{"compound": "BaCuF4", "space_group": "Cmc21, #36", "system": "neutral Ba vacancy, 24-atom cell, from the pure elements", "method": "PBEsol", "remark": "doubtful", "E_f [eV]": 9.25}
{"compound": "In2NP(11-20) surface", "space_group": "P3m1, #156", "system": "5.7 Å film", "method": "PBEsol", "mean nearest-neighbour (NN) spacing [Å]": 2.211, "distance between the top and bottom atomic planes of the slab [Å]": 4.669, "shortest interatomic distance [Å]": 2.067}
{"compound": "Ge2TeSe", "space_group": "Pmc21", "system": "sheet, 3 layers", "method": "vdW-DF-cx", "remark": "doubtful", "electron band mass [mₑ]": 0.17}
{"compound": "wurtzite InN", "space_group": "P63mc", "method": "r2SCAN", "mean atomic volume [A^3/atom]": 15.6, "experimental value": "volume 15.39 Å³/atom (diffraction)"}
{"compound": "GaAl3PSb2As", "space_group": "Pm, #6", "method": "PBE+D4", "E_f [eV/atom]": -0.24}
{"compound": "SmBCO (samarium barium copper oxide)", "method": "HSEsol", "highest spin magnetic moment among all atomic sites [μ_B]": 4.921}
{"compound": "orthorhombic osmium diboride", "method": "MS2", "DOS near EF (about ±0.2 eV) [states/eV per atom]": 0.194}
{"compound": "Mg5ZnO6", "system": "slab cut parallel to the (100) plane, about 13 Å thick, with Sn for the outermost Mg", "method": "HSE06@PBE", "electron affinity χ [eV]": 3.16}
{"compound": "2H-tungsten ditelluride", "system": "ultrathin sheet, 2 layers", "method": "PBE", "electron affinity χ [eV]": 3.63}
{"compound": "B3 aluminum phosphide(110) surface", "system": "3.9 Å film", "method": "PBE", "surface formation energy [J m-2]": 0.71}
{"compound": "RbKAl2F8", "space_group": "Cmmm", "method": "PBEsol", "cell length a [Å]": 7.199, "length of lattice vector b [Å]": 7.200, "length of lattice vector c [Å]": 6.240}
{"compound": "tetragonal LaOBiS2", "system": "ultrathin sheet, 1 layer", "method": "PBE+D3(BJ)", "electron affinity χ [eV]": 4.25}